Calculated properties

With DFT (PBEsol), we obtain for Sc₂O₃ (scandium oxide) [#12] a calculated direct band gap of 3.937 eV. In experiments on Sc2O3 (Ia-3), the band gap is 6.3 eV.
With revPBE, we obtain for scandium gallium nitride (Sc₂GaN₃) [#12] a calculated direct band gap of 1.116 eV.
With DFT (PBE), we obtain for Ge3Si5 [Cm] (at 8 GPa) a calculated direct band gap of 0.463 eV.
With PBE0@PBE, we obtain for Zn₂SSe [#115] (uniaxial strain ∥ [001]: -1.2%) a calculated direct band gap of 3.292 eV.
Calculations on Ga₄P₂AsSb [#25] (-2% equibiaxial strain in (100)) with r2SCAN0 yield a calculated direct band gap of 2.092 eV.
With GW (G₀W₀@PBE), we obtain for cubic cesium calcium chloride a calculated direct band gap of 7.997 eV.
Calculations on Li₂TiF₆ (lithium hexafluorotitanate) [#136] with B3LYP yield a calculated direct band gap of 6.816 eV.
Calculations on AlTaO₄ (aluminum tantalate) [#115] with GW (G₀W₀@PBEsol) yield a calculated direct band gap of 4.813 eV.